Relaxed structures from a DFT study of Ru on Zr's site in PbZrO3 (Pbam)

They can include metastable forms and reference structures, such as a clean host or a free molecule. Learned potentials proposed many of the starting structures, and made any amorphous part.

A periodic cell (48 O, 16 Pb, 1 Ru and 15 Zr atoms, charge -4, net moment 2 μB), relaxed in DD-RSH-CAM:
80
Lattice="-5.9157 0 8.2202 5.9157 0 8.2202 0 11.8259 0" pbc="T T T"
Ru 0.342 4.523 1.865
O 0.321 6.459 1.919
O 0.242 2.587 1.956
O -0.268 9.083 2.07
O -0.051 11.743 2.255
Pb 1.736 7.214 3.643
Pb -1.608 4.38 3.775
Pb -1.083 10.372 3.846
Pb 1.213 1.854 3.902
O -1.218 1.666 4.143
O -1.622 7.509 4.089
O 1.268 10.179 4.119
O 1.637 4.117 4.237
O -3.167 6.107 5.961
Zr 4.328 1.476 6.136
O -0.061 5.873 6.125
O 2.86 5.987 6.092
Zr -1.415 7.339 6.142
Zr -4.292 10.361 6.145
Zr 1.574 10.404 6.089
O 3.028 11.751 6.145
O -2.925 0.001 6.206
Zr -1.541 1.531 6.159
Zr 1.406 4.509 6.204
O -2.988 8.86 6.194
O -0.085 11.687 6.218
O 0.13 2.801 6.314
O 2.95 2.88 6.276
O -2.995 2.937 6.447
O 2.858 8.808 6.354
O -0.083 8.87 6.375
Pb -1.124 10.382 7.831
Pb 4.835 10.372 7.934
Pb -4.782 1.52 7.99
Pb 4.461 4.469 7.974
Pb -4.203 7.162 8.047
Pb 1.786 7.642 7.973
Pb 1.229 1.844 8.101
O -4.098 4.83 8.147
O -1.248 1.363 8.239
O -1.759 7.225 8.209
O 4.148 7.271 8.223
O 1.311 10.287 8.224
O -4.631 10.379 8.236
O 4.553 1.377 8.257
O 1.542 4.265 8.261
Pb -2.012 4.316 8.533
Zr -1.497 1.307 10.249
O 0.248 2.738 10.232
Zr -1.355 7.383 10.205
Zr 4.448 7.448 10.214
Zr -4.362 10.338 10.24
Zr 1.541 10.367 10.236
Zr 4.361 1.41 10.254
O -2.621 2.976 10.284
Zr 1.425 4.489 10.279
O 0.062 5.968 10.253
O -3.183 8.671 10.325
O 2.756 8.72 10.256
O -0.196 9.062 10.285
O 3.057 2.989 10.434
O -2.925 11.737 10.357
O 0.1 0.01 10.508
O 2.984 11.767 10.467
O -2.749 5.933 10.606
O 2.947 5.885 10.582
Pb 1.162 1.643 12.022
Pb -2.051 4.312 12.041
Pb -1.071 10.092 12.201
O 1.291 4.216 12.338
Pb 1.913 7.401 12.279
O -1.457 7.661 12.338
O -1.214 1.592 12.364
O 1.266 10.165 12.363
Zr 1.488 4.437 14.318
Zr -1.449 7.346 14.317
O -0.167 8.986 14.519
O 0.034 0.025 14.554
O -0.076 5.867 14.578
O 0.041 2.96 14.762

A periodic cell (48 O, 16 Pb, 1 Ru and 15 Zr atoms, charge -4), relaxed in DD-RSH-CAM:
80
Lattice="-5.9157 0 8.2202 5.9157 0 8.2202 0 11.8259 0" pbc="T T T"
O 0.288 2.498 1.903
O 0.516 6.653 1.94
Ru 0.51 4.571 1.98
Zr -1.382 7.372 2.023
O -0.295 9.107 2.063
O -0.022 11.719 2.192
Pb 1.434 1.967 3.732
Pb -1.539 4.381 3.808
Pb 1.756 7.189 3.756
Pb -1.137 10.377 3.758
O -1.343 1.667 4.108
O 0.898 4.252 4.071
O -1.613 7.356 4.091
O 1.313 10.165 4.105
O 2.953 5.795 5.735
O 2.98 2.975 5.811
O -3.11 6.008 6.035
Zr 4.325 1.483 6.107
Zr -1.542 1.58 6.132
Zr 1.343 4.461 6.123
O -3.078 8.769 6.067
Zr 1.557 10.386 6.082
O 0.011 5.939 6.213
Zr -1.391 7.324 6.214
Zr -4.278 10.427 6.155
O 3.046 11.714 6.159
O -2.861 11.785 6.229
O 0.12 2.795 6.329
O -3.014 2.941 6.341
O -0.022 11.717 6.31
O 2.837 8.748 6.39
O -0.138 8.908 6.358
Pb -1.073 10.446 7.889
Pb 4.801 10.425 7.903
Pb -4.788 1.75 8.035
O 4.567 1.425 8.183
Pb 1.089 1.801 8.183
O 1.512 4.26 8.176
O -4.621 4.487 8.219
O 4.269 7.156 8.194
Pb 1.771 7.771 8.2
O -4.581 10.16 8.216
O 1.357 10.182 8.23
O -1.27 1.422 8.251
O -1.774 7.324 8.25
Pb -4.214 7.599 8.302
Pb 4.332 4.502 8.515
Pb -2.344 4.408 8.942
Zr 4.401 1.427 10.248
O 0.209 2.776 10.223
O 3.115 3.02 10.244
Zr 1.414 4.512 10.213
O -3.227 8.628 10.224
O 2.819 8.697 10.193
Zr -1.462 1.297 10.278
O 3.002 5.808 10.29
O 0.039 5.951 10.264
Zr -1.342 7.413 10.257
O -0.122 9.008 10.309
Zr -4.362 10.376 10.271
Zr 1.57 10.388 10.266
O -2.902 11.718 10.321
O 0.131 11.806 10.284
O 3.101 11.687 10.406
O -2.76 2.851 10.49
O -2.703 5.866 10.692
Pb 1.186 1.815 12.204
O -1.114 1.421 12.344
O 1.386 4.182 12.297
O -1.546 7.73 12.323
Pb -1.04 10.087 12.315
O 1.307 10.192 12.355
Pb -1.645 4.489 12.519
Pb 1.939 7.492 12.508
O -0.111 5.842 14.165
Zr -1.473 7.337 14.347
O 0.087 2.814 14.446
Zr 1.467 4.496 14.36
O -0.189 8.953 14.425
O 0.004 11.733 14.532

A periodic cell (48 O, 16 Pb, 1 Ru and 15 Zr atoms, charge -3, net moment 3 μB), relaxed in DD-RSH-CAM:
80
Lattice="-5.9157 0 8.2202 5.9157 0 8.2202 0 11.8259 0" pbc="T T T"
O -0.256 9.081 1.904
O 0.307 2.556 2.014
O 0.238 6.448 2.096
Zr -1.52 7.468 2.111
Zr 1.487 10.408 2.077
Ru 0.558 4.525 2.181
O -0.013 11.773 2.43
Pb -1.65 4.237 3.871
Pb 1.14 1.658 3.995
O -1.241 1.819 4.12
O -1.687 7.439 4.146
O 1.325 10.014 4.139
O 1.595 4.204 4.207
Pb 1.791 7.675 4.152
Pb -1.128 10.328 4.368
O 0.004 11.778 5.859
O -2.862 11.773 6.04
O -3.106 8.808 6.074
O 3.04 11.788 6.091
Zr -1.53 1.517 6.199
Zr 4.372 1.534 6.2
O 3.079 3.034 6.234
Zr 1.412 4.471 6.206
O 0.051 5.976 6.234
Zr -1.472 7.276 6.222
O 2.712 8.738 6.226
O -0.217 9.008 6.222
Zr -4.321 10.44 6.225
Zr 1.571 10.474 6.188
O 0.165 2.824 6.341
O -2.915 2.909 6.255
O -2.998 5.923 6.293
O 2.883 5.985 6.373
Pb 1.822 7.459 7.962
O -1.183 1.317 8.237
Pb 1.169 1.828 8.25
Pb -4.645 1.897 8.213
O -4.335 4.194 8.167
O 4.207 7.592 8.227
O -1.568 7.653 8.245
Pb -1.139 9.996 8.191
Pb 4.795 10.058 8.188
O -4.667 10.412 8.233
O 1.255 10.354 8.224
O 4.669 1.472 8.252
O 1.671 4.235 8.28
Pb 4.085 4.346 8.466
Pb -2.08 4.377 8.512
Pb -4.196 7.241 8.682
O -2.807 5.949 10.023
O 0.247 2.791 10.183
O -2.629 2.975 10.23
O 3.062 5.805 10.174
O -0.206 9.058 10.211
Zr -1.486 1.31 10.269
Zr 4.398 1.331 10.274
O 3.209 3.061 10.275
Zr 1.381 4.51 10.331
O 0.028 5.948 10.295
Zr -1.354 7.392 10.328
O -3.249 8.673 10.298
Zr 1.522 10.387 10.289
O 2.724 8.736 10.377
O -2.965 11.784 10.39
O 2.965 11.782 10.36
O 0.039 11.798 10.633
Pb -2.101 4.215 12.034
O -1.304 1.73 12.339
O 1.508 4.23 12.322
Pb 1.093 1.691 12.417
O -1.705 7.475 12.362
O 1.288 10.054 12.372
Pb 1.829 7.743 12.479
Pb -1.055 10.405 12.51
O 0.012 11.793 14.092
O 0.188 2.78 14.437
Zr 1.442 4.505 14.359
O -0.019 5.899 14.437
Zr -1.389 7.292 14.389
O -0.219 8.996 14.458

A periodic cell (48 O, 16 Pb and 16 Zr atoms), relaxed in DD-RSH-CAM with forces of up to 0.10 eV/Å left:
80
Lattice="-5.9157 0 8.2202 5.9157 0 8.2202 0 11.8259 0" pbc="T T T"
Zr 1.427 4.499 2.031
Zr -1.42 7.3 2.039
O 0.002 5.907 2.094
O -0.214 9.008 2.129
O 0.184 2.835 2.15
O 0.018 0.014 2.325
Pb 1.109 1.579 3.864
Pb -1.796 4.155 3.905
Pb -1.111 10.174 3.93
Pb 1.834 7.646 3.964
O -1.303 1.681 4.133
O 1.713 4.356 4.137
O -1.7 7.51 4.131
O 1.282 10.127 4.138
Zr -1.531 1.387 6.147
Zr 4.377 1.389 6.149
Zr 1.415 4.469 6.131
Zr -1.404 7.322 6.131
Zr -4.385 10.416 6.147
O 3.17 3.089 6.227
O -3.165 8.722 6.245
O 2.744 8.72 6.233
O -0.207 8.98 6.243
Zr 1.542 10.421 6.154
O -2.955 11.81 6.223
O -0.001 11.815 6.199
O 2.965 11.814 6.197
O 0.173 2.861 6.282
O -2.76 3.07 6.259
O 0.015 5.914 6.262
O -2.946 5.901 6.445
O 2.959 5.913 6.458
Pb -4.777 1.718 8.016
Pb -1.848 4.304 7.986
Pb 4.066 4.268 8.026
Pb -4.068 7.5 7.993
Pb 1.852 7.482 7.985
Pb -1.152 10.088 8.028
Pb 1.118 1.744 8.076
Pb 4.777 10.052 8.071
O -1.257 1.558 8.248
O 4.655 1.587 8.24
O -4.252 4.223 8.241
O -1.657 7.606 8.238
O 4.257 7.605 8.245
O -4.665 10.237 8.247
O 1.236 10.245 8.237
O 1.672 4.208 8.251
Zr -1.556 1.417 10.244
Zr 4.364 1.398 10.239
Zr -4.371 10.384 10.245
Zr 1.545 10.379 10.234
O 0.212 2.805 10.338
Zr 1.42 4.506 10.267
O -2.949 5.899 10.298
O 0.013 5.914 10.309
O 2.969 5.898 10.311
Zr -1.425 7.301 10.254
O 2.94 11.822 10.342
O -2.789 3.031 10.399
O 3.156 3.05 10.359
O -3.141 8.763 10.392
O 2.767 8.76 10.377
O -0.205 8.993 10.363
O -2.949 11.804 10.379
O -0.004 11.813 10.563
Pb 1.105 1.584 12.108
Pb -1.123 10.227 12.085
Pb -1.833 4.161 12.186
Pb 1.811 7.659 12.158
O 1.714 4.32 12.343
O -1.283 1.68 12.356
O -1.707 7.46 12.353
O 1.301 10.135 12.355
Zr 1.414 4.47 14.339
Zr -1.399 7.326 14.348
O 0.018 0.015 14.435
O 0.188 2.851 14.484
O 0.02 5.916 14.465
O -0.182 8.96 14.498

A periodic cell (48 O, 16 Pb, 1 Ru and 15 Zr atoms, charge -4, atomic moments summing to 2 μB), relaxed in r2SCAN with forces of up to 0.16 eV/Å left:
80
Lattice="-5.9157 0 8.2202 5.9157 0 8.2202 0 11.8259 0" pbc="T T T"
O -0.332 9.162 1.843
O 0.262 2.619 1.919
O 0.39 6.58 1.922
Ru 0.421 4.62 1.951
O -0.006 11.803 2.411
Pb 1.731 7.232 3.779
Pb 1.281 1.731 3.86
Pb -1.544 4.426 3.875
Pb -1.149 10.392 4.013
O -1.256 1.788 4.128
O -1.554 7.668 4.075
O 1.28 9.992 4.106
O 1.596 4.038 4.186
O 2.888 5.945 5.868
O -3.108 6.073 5.861
O -2.976 0.037 6.046
O -0.066 5.84 6.005
O -0.119 11.66 5.978
O 3.036 11.72 6.045
Zr -1.426 7.347 6.133
Zr 1.558 10.342 6.114
Zr -1.529 1.511 6.153
Zr 4.352 1.472 6.164
Zr 1.418 4.441 6.198
Zr -4.338 10.348 6.152
O -2.957 8.888 6.288
O 2.943 2.865 6.352
O 0.119 2.807 6.452
O -2.936 2.965 6.539
O -0.038 8.848 6.464
O 2.859 8.78 6.479
Pb -1.182 10.348 7.958
Pb -4.24 7.224 8.126
Pb 1.722 7.406 8.088
Pb 4.687 10.308 8.126
O -1.184 1.098 8.226
O 4.686 1.136 8.242
Pb -4.67 1.577 8.18
Pb 1.236 1.623 8.156
Pb 4.396 4.5 8.172
O 1.713 4.699 8.247
O -4.141 4.875 8.163
O 4.131 7.004 8.219
O -1.755 7.136 8.202
O -4.704 10.637 8.211
O 1.234 10.663 8.211
Pb -1.975 4.405 8.496
O 0.206 2.788 10.027
O 2.757 8.716 9.988
O -0.208 9.1 10.071
O -2.688 2.953 10.171
O 3.13 3.059 10.201
Zr -1.381 7.415 10.223
Zr 4.441 7.423 10.24
O -3.209 8.674 10.183
Zr -4.403 10.333 10.249
Zr 1.52 10.33 10.237
Zr -1.48 1.355 10.259
Zr 4.364 1.419 10.272
Zr 1.424 4.432 10.278
O 0.092 6.009 10.336
O -2.943 11.761 10.399
O 3.007 11.748 10.482
O -2.777 5.939 10.62
O 0.111 0.027 10.681
O 2.94 5.926 10.68
Pb -2.037 4.323 12.066
Pb 1.14 1.468 12.32
O -1.277 1.735 12.344
O 1.321 4.164 12.333
Pb 1.757 7.265 12.312
O -1.476 7.746 12.329
O 1.318 9.98 12.326
Pb -1.102 10.244 12.354
O 0.054 0.025 14.052
Zr 1.46 4.423 14.338
Zr -1.47 7.333 14.325
O -0.02 5.915 14.442
O -0.172 8.996 14.581
O 0.096 2.877 14.741

A periodic cell (48 O, 16 Pb, 1 Ru and 15 Zr atoms, charge -4, atomic moments summing to 2 μB), relaxed in r2SCAN with forces of up to 0.12 eV/Å left:
80
Lattice="-5.9157 0 8.2202 5.9157 0 8.2202 0 11.8259 0" pbc="T T T"
O 0.269 2.613 1.888
Ru 0.387 4.584 1.898
O 0.387 6.542 1.935
O -0.358 9.158 1.902
O 0.004 11.796 2.395
Pb 1.282 1.765 3.843
Pb 1.748 7.23 3.769
Pb -1.537 4.401 3.856
Pb -1.16 10.358 3.936
O -1.213 1.796 4.138
O -1.588 7.629 4.072
O 1.274 9.969 4.113
O 1.585 4.092 4.173
O -3.165 6.12 5.894
O -0.091 5.841 6.038
O 2.831 6.003 5.97
O -0.136 11.642 6.029
O -2.97 0.044 6.12
Zr 4.353 1.48 6.138
Zr -1.441 7.349 6.127
Zr -4.324 10.359 6.137
Zr 1.555 10.373 6.098
O 3.024 11.734 6.055
Zr -1.52 1.522 6.152
Zr 1.405 4.47 6.175
O 2.921 2.873 6.259
O -2.907 8.925 6.304
O 0.115 2.815 6.407
O -2.979 2.942 6.542
O -0.008 8.809 6.469
O 2.898 8.817 6.482
Pb -1.194 10.366 7.89
Pb -4.673 1.522 8.015
Pb 1.727 7.47 7.99
Pb 4.739 10.376 7.983
Pb 1.289 1.774 8.134
Pb 4.456 4.512 8.071
Pb -4.234 7.25 8.108
O -1.2 1.175 8.231
O -4.126 4.876 8.185
O -1.755 7.14 8.205
O 4.145 7.059 8.223
O -4.634 10.518 8.232
O 1.276 10.559 8.21
O 4.556 1.235 8.252
O 1.602 4.424 8.257
Pb -1.992 4.406 8.543
O 2.701 8.665 10.099
Zr -1.487 1.319 10.244
O 0.234 2.748 10.159
O -2.67 2.944 10.245
Zr -1.383 7.412 10.21
Zr 4.448 7.426 10.214
O -3.219 8.641 10.213
O -0.239 9.123 10.164
Zr -4.405 10.322 10.247
Zr 1.542 10.357 10.207
Zr 4.381 1.422 10.263
Zr 1.439 4.481 10.287
O 0.122 6.041 10.331
O 3.065 2.998 10.368
O -2.904 11.7 10.434
O 3.03 11.732 10.524
O 0.112 0.007 10.634
O -2.739 5.913 10.618
O 2.95 5.896 10.645
Pb 1.198 1.636 12.109
Pb -2.033 4.301 12.079
Pb 1.791 7.36 12.213
Pb -1.098 10.223 12.214
O -1.221 1.672 12.347
O 1.273 4.156 12.347
O -1.494 7.729 12.335
O 1.304 10.021 12.34
Zr 1.484 4.45 14.341
Zr -1.445 7.358 14.328
O 0.024 11.823 14.371
O -0.082 5.855 14.513
O -0.115 8.939 14.59
O 0.062 2.92 14.768
